With GGA-PBEsol, we obtain for orthorhombic tungsten hemicarbide a volume of 12.3 Å³ per atom. Calculations on Y3AlO6 (space group R3, #146) with GGA-PBE yield a calculated band gap of 4.59 eV. With GGA-PBE, we obtain for CdSiN2 (space group R3m, #160) a volume of 12.5 Å³ per atom. Calculations on Hf3SnO8 (space group Pmm2, #25) with HSE03 yield a calculated band gap of 4.16 eV. With GGA-PBEsol, we obtain for rhombohedral barium metatitanate (space group R3m, #160) (+4.5% biaxial strain in (0001), no Poisson relaxation) a lowest optical phonon at the zone centre (negative if imaginary) of 119.6 cm⁻¹, a mean electronic relative permittivity of 5.341, a long-wavelength refractive index (mean over directions) of 2.311 and a birefringence (extraordinary less ordinary index) of -0.204. In experiments on BaTiO3 (phase not stated), the size of the birefringence is 0.061 (single crystal, at 546 nm, melt-grown, ferroelectric phase). In experiments on unstrained BaTiO3 (P4mm), the electronic permittivity is 5.76 (square of refractive index). In experiments on unstrained BaTiO3 (perovskite), the refractive index is 2.4 (single crystal, n0). With r²SCAN, we obtain for NaMgFeF6 (space group P-31c, #163) a net magnetic moment of 0.00 μB per atom. Calculations on TiVI6 (space group P-31m, #162) (+1% [0001] uniaxial strain, lateral dimensions fixed) with LDA (VWN) yield a net magnetic moment of 0.32 μB per atom. With GGA-PBEsol, we obtain for a two-dimensional (2D) nanosheet of TiSnSe4 (-1.5% equibiaxial in-plane strain) a work function of 5.58 eV. With PBE+D3, we obtain for Al2PAs (space group Pm, #6) a hole mass (harmonic mean over directions) of 0.286 m_e. With GGA-PBEsol, we obtain for FeCoPdNi (space group Pmm2, #25) (keeping the FePtPdNi lattice) a density of states within about 0.4 eV of the Fermi level of 0.973 states/eV per atom, a spin polarisation near the Fermi level of -63.33 % and a largest spin moment on one atom of 3.155 μB. With GGA-PBEsol, we obtain for rock salt vanadium(III) nitride a density of states within about 0.2 eV of the Fermi level of 0.832 states/eV per atom, a mean Fermi velocity of 4.452 10⁵ m/s, a shear modulus (Hill average) of 172.5 GPa, a Young's modulus (Hill average) of 444.0 GPa, an elastic constant C11 of 694.0 GPa and an elastic constant C12 of 174.5 GPa. Experimentally, it has a shear modulus of 159 GPa (isotropic average) and a Young's modulus of 357 GPa (NaCl type). Experimentally, VN (Fm-3m) has a C11 of 533 GPa (film, line-focus acoustic microscopy) and a C12 of 135 GPa (film, line-focus acoustic microscopy). Calculations on NiAs-type chromium(II) telluride (uniaxial [11-20] strain of +2%) with r²SCAN yield a net magnetic moment of 2.00 μB per atom. As measured, unstrained CrTe (P63/mmc) has a saturation moment per atom of 1.2 μB. Calculations on platinum (space group Fm-3m, #225) with GGA-PBEsol yield a bulk modulus of 285 GPa. Measurements on it find a bulk modulus of 277 GPa (fcc). Calculations on cubic hafnium(II) hydride with GGA-PBE (remark: doubtful: the cell is unstable against strain in DFT) yield an elastic constant C11 of 88.60 GPa, an elastic constant C12 of 179.0 GPa and an elastic constant C44 of -45.77 GPa. Calculations on TiSi3Ge4 (space group P-43m) with GFN1-xTB (tight binding) (remark: doubtful: the gap is so narrow that the bands may be inverted) yield a mean electron effective mass of 1.19 electron masses. With GGA-PBE, we obtain for Zr2Zn (space group I4/mmm, #139) (remark: doubtful: it includes the strain energy of another functional's geometry) a formation energy of -0.20 eV per atom. Calculations on CsTlGe2Cl6 (space group P4/mmm) with GGA-PBEsol yield a volume of 27.7 Å³ per atom. With GGA-PBE, we obtain for Al2SeS (space group Pmn2_1, #31) (uniaxial [100] strain of -1.6%) a lattice constant a of 3.685 Å, a lattice constant b of 9.349 Å, a lattice constant c of 5.838 Å, a density of 2.724 g/cm³, a mean distance to the nearest neighbour of 2.373 Å and a shortest distance from Se to its first shell of neighbours of 2.441 Å. Calculations on InLiO (space group P4/mmm, #123) (+1% (001) biaxial strain) with r²SCAN yield a calculated band gap of 0.00 eV. Calculations on InGaO3 (space group R-3, #148) (+2.4% biaxial strain in (0001), no Poisson relaxation) with GGA-PBE yield a calculated band gap of 1.28 eV. When unstrained InGaO3 (β-Ga2O3 type, C2/m) is measured, the band gap is 3.3 eV (approximate). Calculations on Cs4BiTaCl12 (space group R-3m, #166) (-0.5% (0001) biaxial strain) with PET-MAD-S 1.6+D3(BJ) (machine-learned potential) yield an energy relative to the unstrained cell of 0.110 meV/atom and a mean in-plane stress, positive in tension of -0.117 GPa. With r²SCAN, we obtain for Sc4InBAs6 (space group P3m1, #156) a density of 4.249 g/cm³, a mean distance to the nearest neighbour of 2.515 Å, a lattice constant a of 4.471 Å, a lattice constant c of 17.04 Å and a mean distance from the As site to its first shell of neighbours of 2.642 Å. Calculations on Ti3Cu2Al (space group Pmmn, #59) with SevenNet-0 (machine-learned potential) yield a volume of 15.1 Å³ per atom. Calculations on barium disulfide (space group C2/c, #15) with r²SCAN+D4 yield a shear modulus (Hill average) of 14.37 GPa, a Young's modulus (Hill average) of 38.40 GPa, a Poisson's ratio (Hill average) of 0.336, a longitudinal speed of sound in a polycrystal of 3.920 km/s, a transverse speed of sound in a polycrystal of 1.947 km/s and an elastic Debye temperature of 210.7 K.